Computed values

Task: estimate the HSE06 result for Ca<sub>5</sub>Bi<sub>3</sub>O (Fmmm) (remark: the magnetic order is undecided).
Answer: largest atomic moment 0.12 μB and magnetisation 0.02 T

Task: estimate the r²SCAN result for Ta<sub>4</sub>CoC<sub>2</sub> (Cmcm).
Answer: density 14.49 g/cm³, energy above competing phases 45 meV/atom, cohesive energy 7.95 eV/atom and states at Fermi level 0.52 per eV per atom

Q: What does r²SCAN give for RuTe2 (Pa-3)?
A: The formation energy is -0.4 eV/atom.
In experiments on it, the formation enthalpy is -121.1 kJ/mol (powder, 298.15 K, Knudsen effusion mass spectrometry at 860-1030 K).

Q: What does r²SCAN give for CoPbGe (F-43m)?
A: The bulk modulus is 69 GPa.

Task: estimate the r2SCAN+rVV10 result for ZrSnO<sub>4</sub> (P2/c).
Answer: net magnetic moment 0.0 μB/atom

Task: estimate the r2SCAN+rVV10 result for Na<sub>2</sub>(C<sub>3</sub>H<sub>6</sub>O<sub>4</sub>SCl)<sub>2</sub>·H<sub>2</sub>O (C2/c).
Answer: volume 11 Å³/atom
Experiment gives it a volume of 11.29 Å³/atom (293 K, diffraction).

Task: estimate the r²SCAN result for Zr2Ga3 (Fdd2).
Answer: volume 18 Å³/atom
When it is measured, the volume is 17.85 Å³/atom (diffraction).

Task: estimate the PBEsol result for Sc5Bi4Te (I4/m).
Answer: shear modulus 35 GPa and Young's modulus 90 GPa

Q: What does r2SCAN+rVV10 give for rhombohedral CsInI₂ (R-3m)?
A: The bulk modulus is 14 GPa.

Task: estimate the r²SCAN result for CdZnSeS (I212121).
Answer: net magnetic moment 0.0 μB/atom

Task: estimate the r²SCAN result for Sc<sub>3</sub>Zr<sub>3</sub>N<sub>4</sub> (C2/m).
Answer: spread of the superconducting gap over the Fermi surface in r2SCAN, with any correction for spin-orbit coupling 35 %, London penetration depth without defects in r2SCAN, with any correction for spin-orbit coupling 84 nm, coherence length without defects in r2SCAN, with any correction for spin-orbit coupling 174 nm, product of λ and the phonons' mean square energy in r2SCAN, with any correction for spin-orbit coupling 624 meV² and logarithmic mean energy of the phonons that couple in r2SCAN, with any correction for spin-orbit coupling 26.9 meV

Task: estimate the Meep, on r2SCAN result for HfGeSe (P4/nmm) (gap: HSE06, wavelength: 365, period: 100, width: 30, height: 225).
Answer: wire-grid extinction ratio at 365 nm 56.9 dB and wire-grid transmittance at 365 nm 51 %

Task: estimate the r2SCAN+rVV10 result for Ag<sub>2</sub>In<sub>2</sub>Te<sub>3</sub>Se (C2).
Answer: volume 32 Å³/atom

Q: What does BSE on r2SCAN give for AgHg<sub>2</sub>GaS<sub>4</sub> (I-42m)?
A: The linear dichroism of the S K edge is 0.04 Mb and the depth of the S K edge's first peak under the conduction band by the Bethe-Salpeter equation is -1.7 eV.

Task: estimate the r²SCAN result for LiAlGeTe4 (I-4).
Answer: computed band gap 1.0 eV

Q: What does PBEsol give for scheelite-type SrMoO<sub>4</sub> (I4<sub>1</sub>/a) (temperature: 300, grain: 20)?
A: The lattice thermal conductivity along c at 300 K by the Boltzmann equation in PBEsol is 2.82 W/(m K).
When it is measured, the thermal conductivity is 4.2 W/(m K) (tetragonal, single crystal, along c, 300 K).